Computed values

S4Se2Sn2Zr [P3m1, no. 156] by PBE+D3(BJ) → theoretical band gap 0.51 eV
CuAu-ordered AlAs2Ga, +2% uniaxial deformation along [001], cell otherwise fixed by HSE06@PBE → theoretical band gap 1.75 eV
Al3AsSb2 [P3m1, no. 156], +1.5% shear deformation between [0001] and [1-100] by PBEsol → theoretical band gap 0.37 eV
indium gallium selenide (InGaSe2) [P-6m2, no. 187] by HSE06@PBE → theoretical band gap 1.26 eV
2H-Se2W, under 6 GPa by GW (G0W0@LDA) (remark: doubtful) → theoretical band gap 1.00 eV; vs experiment: Se2W (2H, P63/mmc) at ambient pressure: band gap 1.2 eV
Cu2WS4, sheet by HSEsol → theoretical band gap 2.58 eV
cesium sodium tin chloride (CsNaSn2Cl6) [P4/mmm, no. 123] by HSE06@PBE → theoretical band gap 1.05 eV
hafnium zirconium vanadium oxide (HfZrV2O8) [P422, no. 89] by PBEsol → theoretical band gap 0.00 eV